{"compound": "Hf2Pb2N3F3", "space_group": "Pmmm", "system": "P = 8 GPa", "method": "PBE", "lattice constant a [Å]": 4.012, "lattice constant b [Å]": 4.178, "lattice constant c [Å]": 8.558, "density [g/cm³]": 10.08, "mean distance to the nearest neighbour [Å]": 2.230, "shortest distance from Hf to its first shell of neighbours [Å]": 2.013}
{"compound": "InMn6Sb", "space_group": "P-6m2", "system": "opposite spins on successive (0001) layers", "method": "PBE", "net moment [μB per atom]": 0.02}
{"compound": "Mn2SeTe", "space_group": "Cm", "system": "-1% (010) biaxial strain", "method": "PET-OMat-S (machine-learned potential)", "volume [Å³ per atom]": 28.6}
{"compound": "TaSi4C5", "space_group": "Imm2", "method": "r²SCAN", "density of states within about 0.2 eV of the Fermi level [states/eV per atom]": 0.183}
{"compound": "Co5RuTaNb", "space_group": "Pmm2", "method": "PBEsol", "density [g/cm³]": 11.56, "mean distance to the nearest neighbour [Å]": 2.544, "lattice constant a [Å]": 3.634, "lattice constant b [Å]": 3.635, "lattice constant c [Å]": 7.283, "mean distance from the Nb site to its 12 nearest neighbours [Å]": 2.571}
{"compound": "MoZrN2", "space_group": "P-6", "method": "SevenNet-l3i5 (machine-learned potential)", "energy of formation [eV per atom]": -0.83}
{"compound": "TlMo6Te8", "space_group": "R-3", "method": "SCAN", "density of states within about 0.4 eV of the Fermi level [states/eV per atom]": 0.370}
{"compound": "boron monophosphide", "space_group": "P63/mmc", "system": "+1% [1-100] uniaxial strain, lateral dimensions fixed", "method": "GFN1-xTB (tight binding)", "calculated band gap [eV]": 0.24, "experiment": "unstrained BP (F-43m): band gap 2.2 eV (powder, optical spectroscopy)"}
{"compound": "CoMn3P4O16", "space_group": "Pm", "method": "PBE+U", "energy of formation [eV per atom]": -2.35}
{"compound": "ZnMgO2", "space_group": "Cm", "method": "AM05", "energy of formation [eV per atom]": -2.01}
{"compound": "Pd5Hf", "space_group": "F-43m", "system": "in the unit cell of HfNi5", "method": "PBE", "density of states within about 0.2 eV of the Fermi level [states/eV per atom]": 0.472}
{"compound": "Mo2Zr2Si3Ge", "space_group": "Pm", "method": "PBE", "mean distance from the Mo site to its 11 nearest neighbours [Å]": 2.840}
{"compound": "caesium calcium hydride", "space_group": "Pm-3m", "system": "+2% (111) biaxial strain", "method": "HSE06@PBE", "calculated smallest direct gap [eV]": 4.219}
{"compound": "Nb2TaAsO10", "space_group": "Pm", "method": "PBE", "lattice constant a [Å]": 5.449, "lattice constant b [Å]": 3.505, "lattice constant c [Å]": 12.03, "density [g/cm³]": 4.350, "mean distance to the nearest neighbour [Å]": 1.835, "β of the conventional cell [°]": 91.88}
{"compound": "MgCu2Se2", "space_group": "P-4m2", "method": "PBEsol", "remark": "without LO-TO splitting", "top optical phonon [cm⁻¹]": 287}
{"compound": "CaBe3O4", "space_group": "P-62c", "method": "PBE", "density [g/cm³]": 2.721, "mean distance to the nearest neighbour [Å]": 1.690, "lattice constant a [Å]": 4.584, "lattice constant c [Å]": 8.796, "mean distance from the Ca site to its 17 nearest neighbours [Å]": 2.830}
{"compound": "Sr2NbInO6", "space_group": "Fm-3m", "system": "at 1.5 GPa", "method": "PBE", "volume [Å³ per atom]": 13.9, "experiment": "Sr2NbInO6 (P21/c) at ambient pressure: volume 13.35 Å³/atom (diffraction)"}
{"compound": "RuPdSi", "space_group": "P-62m", "method": "PBEsol", "volume [Å³ per atom]": 13.7}
{"compound": "ZnSn2CaSe4", "space_group": "P4mm", "method": "rev-vdW-DF2", "energy of formation [eV per atom]": -0.67}
{"compound": "NbTaKNaO6", "space_group": "R3", "method": "PBE0", "calculated smallest direct gap [eV]": 4.405}
{"compound": "ErFe4As12", "space_group": "Im-3", "method": "PBE", "lattice constant a [Å]": 8.329}
{"compound": "Al3Cu2", "space_group": "P-3m1", "system": "+0.8% (0001) biaxial strain", "method": "LDA", "volume [Å³ per atom]": 14.4}
{"compound": "In2Ga3Sb3N8", "space_group": "Pm", "system": "on the lattice of In2Ga3Al3N8", "method": "r²SCAN", "remark": "doubtful: the gap is so narrow that the bands may be inverted", "hole mass (harmonic mean over directions) [m_e]": 1.108}
{"compound": "BiSbTe3", "space_group": "Cc", "method": "PET-MAD-S 1.6 (machine-learned potential)", "bulk modulus [GPa]": 17}
{"compound": "GaAlP2", "space_group": "P-4m2", "system": "on the lattice of GaAlAs2", "method": "PBEsol", "bulk modulus [GPa]": 49}
{"compound": "Mg3H4O5", "space_group": "P-3m1", "system": "ε_[1-100] = +2%, uniaxial", "method": "r²SCAN+D3(BJ)", "mean electron mass [electron masses]": 0.45}
{"compound": "AlH3", "space_group": "R-3c", "system": "at 3 GPa", "method": "PBE", "volume [Å³ per atom]": 7.8, "experiment": "AlH3 (Pnnm) at ambient pressure: volume 9.52 Å³/atom (293 K, diffraction)"}
{"compound": "NiCuSb2", "space_group": "P-3m1", "method": "PET-OMat-S (machine-learned potential)", "volume [Å³ per atom]": 18.7, "experiment": "volume 18.26 Å³/atom (diffraction)"}
{"compound": "indium monoantimonide", "space_group": "P4/mmm", "system": "relaxed from Cmmm", "method": "optB88-vdW", "energy of formation [eV per atom]": 0.09, "experiment": "InSb (zincblende, F-43m): formation enthalpy -30.5 kJ/mol (300 K)"}
{"compound": "PdCoSi4", "space_group": "P4/mmm", "system": "+1.5% biaxial strain in the (001) plane", "method": "PET-OMAD-S (machine-learned potential)", "volume [Å³ per atom]": 14.1}
{"compound": "MoSeTe", "space_group": "R3m", "method": "r²SCAN+rVV10", "calculated smallest direct gap [eV]": 1.343}
{"compound": "lead titanium oxide", "space_group": "Amm2", "method": "SevenNet-l3i5 (machine-learned potential)", "remark": "without LO-TO splitting", "top optical phonon [cm⁻¹]": 588, "experiment": "PbTiO3 (tetragonal perovskite, P4mm): highest zone-centre phonon 626.8 cm⁻¹ (ceramic, 300 K, unpolarised Raman)"}